Calculated properties

When bulk BN (cubic, F-43m) is measured, the band gap is 6.5 eV. At the r2SCAN+rVV10 level, BN (110) (F-43m) (15.3 Å thick) shows a computed energy gap of 3.10 eV.
When WN (P-6m2) is measured, the volume is 10.23 Å³/atom (diffraction). At the DFT (PBEsol) level, WN (P6₃mc) shows a V/N of 11.5 A^3/atom.
According to DFT (PBEsol), MgCdSeS (Cm) has a crystallographic density D_x of 4.062 g/cm3, a nearest-neighbor distance averaged over all atoms of 2.509 Å, a lattice constant a of 15.27 Å, a b of 4.170 Å, a lattice constant c of 7.215 Å and a β (conventional cell) of 118.2 °.
According to PET-MAD-S 1.6 (machine-learned potential), a P_S center (next to 3 Nb) in NbWS₂Se₂ (P3m1) (substituted fraction x = 1/8) (remark: doubtful: it includes the strain energy of another functional's geometry) has a ΔE_sub of 1.75 eV.
At the rSCAN level, La₂YNbO₇ (Ama2) (remark: doubtful: it includes the strain energy of another functional's geometry) shows an alloy formation enthalpy from the Cmcm parent compounds La₃NbO₇ and Y₃NbO₇ of -14.26 meV/atom.
At the r2SCAN meta-GGA level, a Vac_Mn[0] center in LiMn₂InTe₄ (I-42m) (simulation box of 32 atoms) shows a net μ_spin per cell of 2.996 μB and a maximum spin magnetic moment on a single atom of 4.352 μB.
According to DFT (PBE), an Al_Si center (next to 4 Ni) in CoNiSi₄ (R-3m) (12.5% Al doping) has a lattice constant a of 3.819 Å, a lattice constant c of 37.61 Å, an average distance from the dopant site to its 4 nearest neighbors of 2.377 Å and a volumetric strain based on volume per atom of 1.478 %.
According to DFT (PBEsol), Ir₃Pt (Pmmn) has a DOS within ~0.2 eV of E_F of 1.054 states/eV per atom.
At the DFT-LDA level, LiCd (311) (Fd-3m) (7.8 Å thick) shows a nearest-neighbor distance averaged over all atoms of 2.699 Å, a distance between the top and bottom atomic planes of the slab of 6.690 Å and a shortest nearest-neighbor distance of 2.448 Å.
At the r2SCAN meta-GGA level, a Zn_Ni center in Ni (I4/mmm) (12.5% Zn doping, +1.5% biaxial strain in the (001) plane) shows a DOS within ~0.4 eV of E_F of 1.034 states/eV per atom, a spin polarization ratio near the Fermi energy of -67.29 %, a net μ_spin per cell of 4.333 μB and a maximum spin magnetic moment on a single atom of 0.774 μB.
At the DFT (PBE) level, WTiN2 (P-3m1) shows an E_f of -0.98 eV atom⁻¹.
At the r2SCAN meta-GGA level, a 2D sheet of tetradymite (Bi₂Te₂S) (2-layer) shows an electron effective mass m* of 0.10 m₀.
At the DFT (PBEsol) level, HfTiN (010) (Cmmm) (15.0 Å thick) shows a workfunction of 3.63 eV.
According to SevenNet-l3i5 (machine-learned potential), In3Ga2P4As (R3m) has a bulk modulus B_0 of 60 GPa.
At the HSE06@PBE level, a 2D sheet of Sb₂S₃ (R-3m) (1 monolayer) shows a conduction band minimum below the vacuum level of 4.87 eV.
At the DFT (PBE) level, Ge (110) (slab thickness 6.0 Å, H-passivated) shows a conduction band minimum below the vacuum level of 3.47 eV.